DFT results

formula & symmetry & system & method & calculated minimum direct band gap [eV] & experimental value \\
\hline
ordered Sn0.2Ge0.4Si0.4 & Cm & biaxially strained by +1.5% in the (001) plane, cell otherwise fixed & GGA-PBE & 0.374 & - \\
ZrP2S6 & Fdd2 & - & revPBE & 2.056 & - \\
ordered W0.5Mo0.5S2 & P-6m2 & - & GGA-PBEsol & 1.393 & W0.5Mo0.5S2 (alloy, P63/mmc): smallest direct gap = 1.92 eV (80 K, reflectance) \\
Al2Mg3N4 & C2/c & - & GGA-PBE & 2.660 & - \\
Cd3SeTe2 & Imm2 & external pressure of 2 GPa & PBEsol0 & 2.119 & - \\
TiSi2O6 & C222 & -1.5% equibiaxial strain in (001) & r²SCAN & 4.696 & - \\
ordered Sn1.5Ge0.5SiN4 & Pm & uniaxial [010] strain of -0.75% & GGA-PBE & 1.066 & - \\
NaScF4 & R-3m & uniaxial [0001] strain of +2.4% & GGA-PBE & 6.095 & - \\
rutile MgF2 & P42/mnm & - & AM05 & 6.885 & band gap = 12.0 eV \\
ordered W0.5Mo0.5Se2 & P-3m1 & - & HSE06@PBE & 1.956 & W0.5Mo0.5Se2 (alloy, P63/mmc): smallest direct gap = 1.6 eV (80 K, reflectance) \\
ordered Ge0.75Si0.25 & R-3m & +1% equibiaxial strain in (0001) & GFN1-xTB (tight binding) & 0.508 & - \\
anatase HfO2 & I41/amd & - & PBE0@PBE & 7.239 & HfO2 (monoclinic, P21/c): smallest direct gap = 5.61 eV (powder, 300 K, diffuse reflectance) \\